Computed values

According to HSE06 hybrid DFT, C at the O position next to Ge at the Zr position in m-zirconium oxide (remark: the host may rearrange around C_O–Ge_Zr(+6); C_O–Ge_Zr(+6) may not be converged) has a metastable charge-state transition level (+6/+5) referenced to the VBM of 2.99 eV and a metastable charge-state transition level (+6/+5) under the CBM of 2.22 eV.

At the r2SCAN meta-GGA level, the (10-11) surface plane of hexagonal Mg<sub>3</sub>In (P6<sub>3</sub>/mmc) (2 Mg termination above MgIn) shows a surface energy σ of 0.69 J m⁻².

According to r2SCAN meta-GGA, La<sub>i</sub> migration in wurtzite gallium(III) nitride (+3 charge state) (remark: In r2SCAN a form with the displaced host atom further from the guest, or the host further rearranged, lies up to 0.8 eV below the lowest compact form; this method missed its lab check) has an E<sub>m</sub> in the (0 0 1) plane of 0.86 eV.

At the r2SCAN meta-GGA level, a neutral missing O atom in trigonal MgGeTeO<sub>6</sub> (P-31c) (under oxygen-rich conditions) shows a formation enthalpy of 3.18 eV.

At the r2SCAN meta-GGA level, the (21-34) surface plane of rhombohedral Y<sub>6</sub>RuO<sub>12</sub> (R-3) (2 O termination above Y<sub>2</sub>O) shows a surface energy σ of 1.15 J m⁻².

At the HSE06 hybrid DFT level, the (10-1) surface plane of monoclinic ordered GeTe<sub>0.5</sub>S<sub>0.5</sub> (P2<sub>1</sub>/m) (Ge termination above S, from the bulk band edges) shows an electron affinity χ of 3.65 eV.

At the r2SCAN+U level, tetragonal Gd<sub>2</sub>Mo<sub>2</sub>O<sub>7</sub> (I4<sub>1</sub>/a) shows a total magnetic moment per atom of 1.64 μB per atom. In the lab, Gd2Mo2O7 (cubic pyrochlore, Fd-3m) shows a saturation moment per atom of 1.436 μB (powder, 2.5 K, magnetisation).

At the r2SCAN with HSE06 band edges level, F at the Se position in monoclinic Sc<sub>2</sub>Se<sub>2</sub>S (C2/m) (growth conditions giving the lowest defect formation energy) shows an E<sub>form</sub> (E<sub>F</sub> at midgap) of 0.50 eV.

According to r2SCAN meta-GGA, the (10-11) surface plane of rhombohedral ScTiN<sub>2</sub> (R-3m) (half a layer of Sc termination above N) has a shift of the outer Sc atoms toward the vacuum, relative to the slab midplane of -0.05 Å.

At the r2SCAN meta-GGA level, the (11-20) surface plane of rhombohedral barium titanium oxide (half a layer of O termination above BaTiO, from the bulk band edges) shows an electron affinity χ of 3.36 eV. In the lab, BaTiO3 (P4mm) shows an electron affinity of 3.82 eV.

According to r2SCAN meta-GGA, the (111) surface plane of orthorhombic RuAl<sub>6</sub> (Cmcm) (Al termination above Al and 2 Al) has a shift of the outer Al atoms toward the vacuum, relative to the slab midplane of -0.16 Å.

According to r2SCAN meta-GGA, the (100) surface plane of half-Heusler ScPtSb (half a layer of Pt termination above ScSb, from the bulk band edges) has an electron affinity χ of 3.34 eV.

According to r2SCAN+rVV10, the (101) surface plane of tetragonal ordered In<sub>0.5</sub>Ga<sub>0.5</sub>Bi (I-42d) (half a layer of Bi termination above In) has a surface energy σ of 0.54 J m⁻².

At the r2SCAN with HSE06 band edges level, Co on Mg's site in high-temperature clinoenstatite (MgSiO3) (C2/c) (site 4e at 0 0.1 0.25) (remark: further charges may be stable) shows an unpaired electron count at charge +2 of 1, an unpaired electron count at charge 0 of 3 and an unpaired electron count at charge -1 of 2.

According to r2SCAN meta-GGA, the (01-12) surface of Y3Ag2Al7 (R-3m) (ending in AgAl2 over Y) has a direction-averaged surface stress (tensile positive) of 2.0 N/m.

According to r2SCAN+rVV10, the (010) surface of Tl2PdSe2 (Pbam) (ending in Tl over Se) has a direction-averaged surface stress (tensile positive) of 0.6 N/m.

At the r2SCAN with HSE06 band edges level, a Li interstitial defect in cubic K<sub>3</sub>P<sub>6</sub>N<sub>11</sub> (P4<sub>1</sub>32) (chemical potentials set by the host's decomposition products) (remark: further charges may be stable) shows an E<sub>form</sub> (E<sub>F</sub> at midgap) of 1.71 eV.

At the r2SCAN with HSE06 band edges level, a Ca self-interstitial in trigonal CaAs<sub>2</sub>O<sub>6</sub> (P-31m) (remark: further charges may be stable) shows an emission FWHM at room temperature for hole capture in charge state 0 of 0.70 eV.

According to PBE0, Sc at the Hf position next to W at the Hf position in monoclinic ordered Hf<sub>0.5</sub>Zr<sub>0.5</sub>O<sub>2</sub> (Pc) (chemically ordered alloy) (remark: some electrons of Sc_Hf–W_Hf(-5) may be the host's own; some electrons of W_Hf(-4) may be the host's own) has a pair binding energy ((Sc<sub>Hf</sub>-W<sub>Hf</sub>)[-5] formed from Sc<sub>Hf</sub>[-1] + W<sub>Hf</sub>[-4], positive if bound) of -0.43 eV.

At the r2SCAN with HSE06 band edges level, a H interstitial defect in monoclinic Lu<sub>2</sub>Ti<sub>4</sub>O<sub>11</sub> (C2/c) (remark: further charges may be stable) shows a charge-state transition level (+1/0) referenced to the VBM of 3.94 eV and a charge-state transition level (+1/0) under the CBM of 0.87 eV.

According to r2SCAN+U, the (001) surface of NaNiF3 (Pnma) (ending in 2 F over F) has a local magnetic moment of the topmost Ni atoms of 1.69 μ_B.

At the HSE06 hybrid DFT level, the (010) surface plane of alpha-strontium metatantalate (half a layer of SrO<sub>2</sub> termination above O, from the bulk band edges) shows an electron affinity χ of 2.45 eV.

According to r2SCAN meta-GGA, the (0001) surface plane of rhombohedral HfRh<sub>4</sub>Al<sub>3</sub> (R-3m) (half a layer of Rh termination above Al, Rh, Al, Rh and Hf) has a workfunction of 4.86 eV.

At the HSE06 hybrid DFT level, the (001) surface of SrS3 (P-421m) (ending in 2 S over S, from the bulk band edges) shows an ionization energy of 6.65 eV.

At the HSE06 hybrid DFT level, the (110) surface of Cs2LiCo(CN)6 (Fm-3m) (ending in 2 N over 2 C, from the bulk band edges) shows an electron affinity χ of 2.41 eV.

At the r2SCAN meta-GGA level, the (100) surface of Ho2Au2Sn (P42/mnm) (ending in half a plane of Sn over 2 Au) shows a direction-averaged surface stress (tensile positive) of 2.0 N/m.

According to r2SCAN meta-GGA, a random alloy of ZnSe0.255S0.745 (F-43m) has an average Zn–Se nearest-neighbor distance of 2.43 Å and an average Zn–S nearest-neighbor distance of 2.34 Å.

According to r2SCAN meta-GGA, C at the Si position next to Zr at the Si position in α-quartz silicon dioxide (P3<sub>2</sub>21) (remark: C_Si–Zr_Si(-2) has rearranged away from the named sites; the host may rearrange around C_Si–Zr_Si(-2); some electrons of C_Si(-2) may be the host's own; the host may rearrange around C_Si(-2)) has a pair binding energy ((C<sub>Si</sub>-Zr<sub>Si</sub>)[-2] formed from C<sub>Si</sub>[-2] + Zr<sub>Si</sub>[0], positive if bound) of 2.79 eV.

According to HSE06 hybrid DFT, Al at the Ge position in triclinic Na<sub>4</sub>GeO<sub>4</sub> (sodium orthogermanate) (P-1) (remark: further charges may be stable) has a charge-state transition level (+1/0) referenced to the VBM of 0.40 eV, a charge-state transition level (+1/0) under the CBM of 4.26 eV, a charge-state transition level (0/-1) referenced to the VBM of 1.72 eV and a charge-state transition level (0/-1) under the CBM of 2.94 eV.

At the r2SCAN+rVV10 level, the (110) surface of Ba2Ca2BiSbS (I4mm) (ending in half a plane of Ca over Ba2BiSbS) shows a surface energy σ of 0.53 J m⁻².

At the r2SCAN meta-GGA level, the (010) surface plane of orthorhombic NaAg<sub>3</sub>O<sub>2</sub> (Ibam) (half a layer of Ag termination above O) shows a direction-averaged surface stress (tensile positive) of 0.4 N/m.

According to r2SCAN meta-GGA, a random substitutional alloy of Zr<sub>1.5</sub>Nb<sub>1.5</sub>Zn<sub>3</sub>N (Fd-3m) has a ΔE<sub>f</sub> of -0.72 eV atom⁻¹.